Calculations on body-centered cubic elemental sodium with DFT-PBE yield a N(E) within ~0.2 eV of E_F of 0.463 states/eV per atom and an average band velocity magnitude at E_F of 10.63 10⁵ m/s.

Calculations on Ga3 Ru5 (Cmmm, orthorhombic) with DFT-PBEsol yield a magnetic moment of 0.25 μB/atom.

Calculations on Ga2 In1 O6 Sc1 (R3, rhombohedral) with MACE-MPA-0 (machine-learned potential) yield an E_f of -2.31 eV per atom.

Calculations on Nb2 O10 Ta1 V1 (P-4, tetragonal) ((001) biaxial strain, ε = -3.6%) with MACE-MPA-0 (machine-learned potential) (remark: doubtful) yield an energy difference ΔE with respect to the unstrained lattice of 12.09 meV/atom and a mean in-plane stress σ_∥ (positive = tensile) of -3.288 GPa.

With DFT-r2SCAN, we obtain for LaCu2Ge2 (I4/mmm) (at 8 GPa) a N(E) within ~0.2 eV of E_F of 0.251 states/eV per atom.

With HSE06@PBE, we obtain for Cs2SiF6 (caesium hexafluorosilicate) (Fm-3m, cubic) a computed electronic band gap of 9.47 eV.

With DFT (LDA), we obtain for C5 Ge3 Si4 Sn4 (Pm, monoclinic) a N(E) within ~0.4 eV of E_F of 0.135 states/eV per atom.

With WC, we obtain for PtCu6Al (R-3m) a N(E) within ~0.2 eV of E_F of 0.345 states/eV per atom.

With DFT-PBE, we obtain for Fe1 Nb1 O6 Sn2 (P4/mmm, tetragonal) a magnetic moment of 0.26 μB/atom.

Calculations on PdPt2Ni (Pmmm) (on the lattice of CoPt2Ni) with revPBE yield a magnetic moment of 0.33 μB/atom.

Calculations on Ni1 Pd5 Te6 (P-3m1, trigonal) (using the Cr5NiTe6 cell parameters) with DFT (LDA) yield a N(E) within ~0.4 eV of E_F of 0.485 states/eV per atom.

Calculations on Li6MgO4 (P63mc) with DFT-PBE yield a computed direct band gap of 4.322 eV.

Calculations on Hf1 S5 Se5 Sn3 Ti1 (P3m1, trigonal) ((0001) plane strained biaxially by -2.25%, remaining dimensions unchanged) with PBE+D3(BJ) yield an energy difference ΔE with respect to the unstrained lattice of 11.74 meV/atom and a mean in-plane stress σ_∥ (positive = tensile) of -3.676 GPa.

Calculations on Mo1 S4 V1 (P-6m2, hexagonal) with PBE+D3(BJ) yield an E_f of -1.00 eV per atom.

With DFT-HSE06, we obtain for As1 Ba1 Cd2 P1 (P4mm, tetragonal) a computed electronic band gap of 1.00 eV.

Calculations on Ag2 Mn3 O8 V1 (R-3m, rhombohedral) with PBE+U yield a magnetic moment of 0.86 μB/atom.

Calculations on Ba2 Hf1 Te6 Ti1 (P-3m1, trigonal) (under 3 GPa pressure) with DFT-PBE yield a length of lattice vector a of 7.555 Å, a c lattice constant of 6.315 Å, a density of 6.738 g cm⁻³, a mean nearest-neighbour distance of 2.975 Å and a ⟨d⟩ from the Ti site to its 8 NNs of 2.872 Å.

Calculations on O6 Rb1 Sc1 Ta2 (I-42m, tetragonal) with DFT-PBEsol yield a density of 7.984 g cm⁻³, a mean nearest-neighbour distance of 2.114 Å, a length of lattice vector a of 5.529 Å, a c lattice constant of 8.007 Å and a ⟨d⟩ from the Ta site to its 6 NNs of 2.031 Å.

Calculations on Mo1 N2 V1 (Pmm2, orthorhombic) (using the NbVN2 cell parameters) with DFT-r2SCAN yield a computed electronic band gap of 0.00 eV.

Experiment gives unstrained ZrSiO4 (I41/a) a volume of 10.09 Å³/atom (diffraction). With rigid-ion Morse (force field), we obtain for scheelite-type zirconium orthosilicate ((100) biaxial strain, ε = -2%) an atomic volume of 9.7 Å^3/atom.

With PBE+D4, we obtain for Li2CdSiTe4 (I-4) a VRH shear modulus G of 13.20 GPa, a modulus of elasticity (Hill average) of 34.79 GPa, a second-order elastic constant C11 of 43.44 GPa, a second-order elastic constant C12 of 23.20 GPa and a second-order elastic constant C13 of 27.51 GPa.

Calculations on Ta3 W1 (P4/mmm, tetragonal) with PET-OMat-S (machine-learned potential) yield a second-order elastic constant C44 of 37.47 GPa, a Poisson's ratio (Hill) of 0.408, a longitudinal wave speed c_L in a polycrystal of 3.901 km s⁻¹, a polycrystalline transverse sound velocity of 1.534 km s⁻¹ and a Θ_D (elastic) of 198.9 K.

With PET-MAD-S 1.6 (machine-learned potential), we obtain for white tin (elemental tin) ((001) biaxial strain, ε = +1%) an energy difference ΔE with respect to the unstrained lattice of 1.688 meV/atom and a mean in-plane stress σ_∥ (positive = tensile) of 0.960 GPa.

With PET-OMAD-S (machine-learned potential), we obtain for C1 Nb1 Si1 V1 (R3m, rhombohedral) an E_f of -0.51 eV per atom.